Simulation summary

| Compound | Space group | System | Functional | Remark | Result | experiment |
|---|---|---|---|---|---|---|
| HgZn3Se4 | Pmn21 | (210) surface | r²SCAN | - | surface energy γ 0.3 J/m² | - |
| hexagonal Ce₂CuGe₃ | P6̄m2 | - | r2SCAN+rVV10 | - | mass density 7.21 g/cm^3; decomposition energy (negative if stable) 58 meV atom⁻¹; cohesive energy 4.85 eV atom⁻¹; D(EF) 0.79 per eV per atom | - |
| triclinic Ni₇MoO₁₆ | P1̄ | - | r²SCAN | the magnetic order is undecided | net spin moment 0.1 μB per atom | - |
| zinc-blende GaP | F-43m | - | HSE | - | cell volume per atom 20 Å³/atom | volume 20.24 Å³/atom (diffraction) |
| tetragonal La₄CoBi₂ | I4/mmm | - | r2SCAN+rVV10 | - | mass density 7.73 g/cm^3; decomposition energy (negative if stable) 17 meV atom⁻¹; cohesive energy 4.62 eV atom⁻¹; D(EF) 0.74 per eV per atom | - |
| cubic Ga₄As₃P | P4̄3m | - | r2SCANh | - | enthalpy of formation -0.5 eV atom⁻¹ | - |
| tetragonal AgMg₂InTe₄ | I4̄2m | substitutional Zn impurity at the In site | r2SCAN+rVV10, against HSE06's band edges | - | donor energy level below the bottom of the conduction band 1.92 eV | - |
| YPdZn | Pnma | interstitial H | r²SCAN | - | H–host binding energy for a single guest atom 0.13 eV; relaxation volume Ω_rel of an interstitial hydrogen atom 3.2 Å³; M_tot(host cell + one H atom) − M_tot(host cell) 0.00 μ_B | - |
| orthorhombic MgHf₂N₃(102) slab | Pnma | - | r²SCAN | - | E_vac − EF 2.1 eV | - |
| stannite Cu2HgGeTe4 | I-42m | - | HSE | - | computed electronic band gap 0.3 eV | - |
| cubic YMg₁₆Al₁₂ | I4̄3m | - | r²SCAN | - | mass density 2.32 g/cm^3; decomposition energy (negative if stable) 5 meV atom⁻¹; cohesive energy 2.65 eV atom⁻¹; D(EF) 0.39 per eV per atom | - |
| orthorhombic Y₂TiO₅ | - | - | r²SCAN | - | single-particle level of the hole polaron measured from the VBM 1.92 eV; EST (hole) 0.648 eV | - |